First-principles data

Nb4B2PtSe [P-6m2] / r2SCAN / volume: 15.0 Å³/atom
Sb2STe2 [Cm] / LDA (remark: doubtful: it relaxed to a cell whose proportions differ from the given one's by over 8%) / volume: 27.4 Å³/atom
Hf2TiSiO8 [Cmm2] / r2SCAN / volume: 10.7 Å³/atom
HfTl2Cl4Br2 [C2/m] / HSE06 / calculated band gap: 4.66 eV
Cu3Se2 [R32], P = 4 GPa / PBEsol / volume: 15.5 Å³/atom; vs measured: Cu3Se2 (P-421m) at ambient pressure: volume = 17.56 Å³/atom (diffraction)
MnRbSb [P4/nmm], lattice parameters set to RbMnBi values / PBEsol (remark: doubtful) / magnetocrystalline anisotropy (positive for an easy axis): 0.055 meV/atom
RuO4 [C2/c], biaxially strained by +2% in the (001) plane / HSE06+D3 / calculated smallest direct gap: 3.946 eV / energy relative to the unstrained cell: 0.195 meV/atom / mean in-plane stress, positive in tension: 0.386 GPa
RuLaSrBaO6 [F-43m] / LDA (remark: not the ground state) / volume: 14.9 Å³/atom
Sr4MgZn3 [I4/mmm] / PET-OMAD-S (machine-learned potential) / bulk modulus: 26 GPa
Ti3Zr3C2N4 [Pmm2], +2.4% axial strain in the [010] direction / PBEsol / density of states within about 0.4 eV of the Fermi level: 0.339 states/eV per atom / energy relative to the unstrained cell: 9.133 meV/atom / uniaxial stress, positive in tension: 10.84 GPa
GaAuClBr3 [P1] / r2SCAN (remark: without LO-TO splitting) / highest zone-center phonon frequency: 392 cm-1
CdHg3S2Te2 [R3m] / MACE-MPA-0 (machine-learned potential) / shear modulus (Hill average): 13.28 GPa / Young's modulus (Hill average): 35.78 GPa / elastic constant C11: 61.50 GPa / elastic constant C12: 29.92 GPa / elastic constant C13: 24.88 GPa / elastic constant C33: 68.49 GPa
Ni2UGe2 [I4/mmm], biaxially strained by +3% in the (100) plane / LDA / calculated band gap: 0.00 eV; vs measured: unstrained Ni2UGe2 (ThCr2Si2 type, I4/mmm): band gap = 0 eV (a metal, no gap)
Pb7Si [P-4m2] / LAK (remark: doubtful) / density of states within about 0.2 eV of the Fermi level: 0.297 states/eV per atom
TaSiCSn [Pmm2] / MACE-MPA-0 (machine-learned potential) / formation energy: 0.64 eV/atom
HfAg2BeS4 [I-42m] / vdW-DF3-opt2 (remark: doubtful) / hole mass (harmonic mean over directions): 2.107 m_e
Sn3VSe8 [P-3m1], biaxially strained by -2.25% in the (0001) plane / rMGGAC / calculated band gap: 0.00 eV
D019 GaFe3, -2% axial strain in the [0001] direction / CHGNet 0.3.0 (machine-learned potential) / energy relative to the unstrained cell: 1.856 meV/atom / uniaxial stress, positive in tension: -2.444 GPa
Pb2CdNSb [P4/mmm] / PET-OMat-S (machine-learned potential) / formation energy: 0.32 eV/atom
PdPtCoRu [Pmmm] / PET-OMat-S (machine-learned potential) / volume: 14.0 Å³/atom
IrHfSi [Pnma] / vdW-DF2 / volume: 16.9 Å³/atom
ZnAg2Sc4Mg [R-3m] / HSE06 / calculated band gap: 0.00 eV
Sr4TiCoO8 [Cmmm], at 8 GPa / PBEsol / net magnetic moment: 0.07 μB/atom
Cu4Pd3Mn [Immm] / BEEF-vdW (remark: doubtful: it includes the strain energy of another functional's geometry) / formation energy: -0.15 eV/atom